Simulation summary

BLYP predicts that Pb2ZrTiO6 (Cm) has a hole effective mass (harmonic mean over directions) of 0.625 mₑ.

PBEsol gives a 2D slab of ordered AlSe0.5S0.5 (+1% biaxial strain in its plane) a strain energy of 1.727 meV/atom and an avg. in-plane σ2D (tension > 0) of 0.975 N/m.

LDA gives LiMoPO5 (Pnma, orthorhombic) a formation energy per atom of -2.38 eV atom⁻¹.

PBE gives WReTe4 (P-6m2) a calculated bandgap energy of 0.00 eV.

PBE+D3(BJ) predicts that ordered GaP0.25As0.75 (Pm, monoclinic) has a formation energy per atom of -0.33 eV atom⁻¹.

PBEsol predicts that MgTiGeO5 (Amm2) (+2.4% biaxial strain in the (010) plane) (remark: doubtful) has a hole effective mass (harmonic mean over directions) of 2.343 mₑ.

PBE predicts that K2CuFeH6 (P4/mmm, tetragonal) has a volume per atom of 11.3 Å3/atom.

SCAN gives InBN2 (P3m1) a formation energy per atom of 0.06 eV atom⁻¹.

r2SCAN gives germanium nitride (P31c, trigonal) a volume per atom of 12.4 Å3/atom.

SevenNet-0 (machine-learned potential) predicts that CePbCuO4 (I4mm, tetragonal) has a C44 of 7.27 GPa and a Poisson's ratio from the Hill-averaged bulk and shear moduli of 0.252.

PET-MAD-S 1.6 (machine-learned potential) predicts that Pb3CGe2 (Cm, monoclinic) has a formation energy per atom of 0.74 eV atom⁻¹.

PBEsol gives HfWN2 (P-6m2) (at 7.5 GPa) a DOS near EF (about ±0.2 eV) of 0.345 states/eV per atom.

PBEsol gives Mg6WSeO12 (R-3) a formation energy per atom of -2.33 eV atom⁻¹.

PBE gives ordered Sc0.8Al0.2N (C2/m, monoclinic) (+1% biaxial strain in the (010) plane) a lattice parameter a of 10.51 angstrom, a length of lattice vector b of 3.126 angstrom, a length of lattice vector c of 7.769 angstrom, a crystallographic density Dx of 4.126 g/cm^3, a mean NN distance of 2.198 angstrom and a shortest Sc–X distance (X in the first shell) of 2.216 angstrom.

Experimentally, Si (Fd-3m) has a shear modulus of 66.6 GPa (isotropic aggregate from single-crystal elastic data), a Young's modulus of 161 GPa (polycrystal, approximate value), a Poisson's ratio of 0.22 (polycrystal, polysilicon), a Vickers hardness of 12 GPa, a longitudinal speed of sound of 8.43 km/s (approximate, anisotropic) and a transverse speed of sound of 5.84 km/s. WC predicts that silicon-XII (remark: doubtful) has a Hill shear modulus of 62.27 GPa, an E_Hill of 150.7 GPa, a Poisson's ratio from the Hill-averaged bulk and shear moduli of 0.210, a Vickers hardness (empirical model) of 9.403 GPa, a speed of sound (longitudinal, polycrystalline) of 8.059 km/s and an aggregate shear-wave velocity VS of 4.882 km/s.

PET-MAD-S 1.6+D3(BJ) (machine-learned potential) gives ordered Ge0.2Si0.8C (I-4m2, tetragonal) a formation energy per atom of -0.22 eV atom⁻¹.

PBEsol gives Cu2PF (R-3m) (at 6 GPa) a calculated bandgap energy of 0.00 eV.

As measured, Sn (Fd-3m) at ambient pressure has a C44 of 32 GPa (inelastic neutron scattering data). As measured, Sn (I41/amd) at ambient pressure has a shear modulus of 20 GPa. As measured, Sn (diamond, Fd-3m) at ambient pressure has a C12 of 29 GPa. As measured, Sn (tetragonal (white tin), I41/amd) at ambient pressure has a Young's modulus of 53 GPa. As measured, Sn (α (diamond cubic), Fd-3m) at ambient pressure has a C11 of 69.1 GPa. PBEsol gives tin (Fd-3m, cubic) (at 8 GPa) a Hill shear modulus of 24.41 GPa, an E_Hill of 66.37 GPa, a C11 of 99.91 GPa, a C12 of 68.36 GPa and a C44 of 32.70 GPa.

rev-vdW-DF2 gives VGe2As (R3m, rhombohedral) a DOS near EF (about ±0.2 eV) of 0.642 states/eV per atom and a ⟨vF⟩ of 2.780 10⁵ m/s.

GFN1-xTB (tight binding) gives ordered In0.5Ga1.5O3 (Cm, monoclinic) (+1.6% uniaxial strain along [001]) a strain energy of 1.522 meV/atom and a uniaxial stress (+ tensile, − compressive) of 2.563 GPa.

LDA predicts that TiAu2 (I4/mmm, tetragonal) (+1.6% biaxial strain in the (001) plane, other dimensions held) has a DOS near EF (about ±0.2 eV) of 0.731 states/eV per atom, a ⟨vF⟩ of 1.550 10⁵ m/s and a highest spin magnetic moment among all atomic sites of 0.000 μ_B.

In the lab, CsNiF3 (phase not stated) shows a saturation moment per atom of 0.12 μB (4.2 K, not the form ordering near 2.7 K). PBE+U gives hexagonal cesium nickel fluoride (P6_3/mmc, hexagonal) a magnetization M of 0.40 μB per atom.

r2SCAN predicts that HfPtSi2 (Pmc2_1, orthorhombic) (-3.6% biaxial strain in the (010) plane) has a calculated bandgap energy of 0.00 eV.

RPBE gives Ca3SSe2 (P3m1, trigonal) (remark: doubtful: it includes the strain energy of another functional's geometry) a formation energy per atom of -1.91 eV atom⁻¹.